crystal  space group  system  experimental value  method  remark  theoretical VBM–CBM gap [eV]
B2 MnPd  -  +5.4% shear strain between [110] and [001]  unstrained MnPd (P4/mmm): band gap 0 eV (metallic, no gap)  HSE06  not the ground state  0.0
CuAlCl$_4$ (cuprous tetrachloroaluminate)  C2  -  CuAlCl4 (P-42c): optical gap 4.39 eV (powder, diffuse reflectance)  HSE06  -  4.7
BeCdO$_2$  I$\bar{4}$2d  at 3 GPa  -  PBEsol  -  1.5
Ba2SrZnS4  P2/m  -  -  GW (G₀W₀@r2SCAN)  -  2.9
chalcopyrite-type zinc tin diphosphide  -  -  band gap 1.45 eV (298 K)  LDA  -  0.7
Ag (metallic silver)  -  +2% uniaxial strain along [110], other dimensions held  unstrained Ag (Fm-3m): band gap 0 eV (a metal, no gap)  PBEsol  -  0.0
MgCd3S4  R3m  -1.5% biaxial strain in the (10-10) plane  -  HISS  -  2.9
SnSi$_2$  I4$_1$/amd  +1.6% biaxial strain in the (110) plane  -  LDA  -  0.0
ordered BaGaTa$_{0.5}$Nb$_{0.5}$O$_5$  P$\bar{1}$  -  -  r2SCAN  -  3.6
CsVS$_2$  C2/c  -3% uniaxial strain along [010]  -  PBEsol  -  0.0
TiSnGe2O8  Imm2  on the lattice of HfSnGe2O8  -  HSEsol  -  3.0
Ba$_3$Mg$_3$Pd$_3$Zn$_2$Cd  Cm  -  -  BEEF-vdW  -  0.0
Mg$_2$PbZnSe$_4$  I$\bar{4}$2m  on the lattice of Mg2HgZnSe4  -  HISS+SOC  -  1.5
AlNbO$_4$ (aluminum orthoniobate)  Cmmm  +2% biaxial strain in the (100) plane  -  DD-r2SCANH  -  3.8
ordered Cd$_{0.25}$Zn$_{0.25}$Hg$_{0.5}$S$_{0.25}$Te$_{0.75}$  Amm2  -  -  HSE06  -  0.7
double perovskite strontium aluminum niobate  -  -  -  DD-PBE0  -  5.1
Zn6SeSTe4  I222  -2.4% biaxial strain in the (010) plane  -  LDA  doubtful: the gap is so narrow that the bands may be crossed or inverted  0.1
In$_4$NSb$_3$  Pmm2  -  -  HSE06  -  0.0
BeHgS$_2$  P$\bar{4}$m2  -0.75% uniaxial strain along [001]  -  LDA  -  1.1
InS (indium(II) sulfide)  R$\bar{3}$m  -3% biaxial strain in the (0001) plane, other dimensions held  unstrained InS (β, orthorhombic, Pnnm): band gap 2.07 eV (indirect)  B1WC  -  2.1
GaAl3N3P  Cm  +3% biaxial strain in the (010) plane, other dimensions held  -  r2SCAN  -  0.0
ordered In$_{0.5}$Ga$_{0.5}$As$_{0.25}$Sb$_{0.25}$P$_{0.5}$  Pm  at 1 GPa  -  HISS  -  1.1
ordered Sn$_{0.125}$Si$_{0.875}$  Cm  -0.8% biaxial strain in the (001) plane  -  optB86b-vdW  -  0.2
4H-stannic sulfide  -  +4.5% biaxial strain in the (0001) plane  unstrained SnS2 (4-layer polytype, P63mc): band gap 2.22 eV (optical absorption)  HSE06+D3(BJ)  -  1.7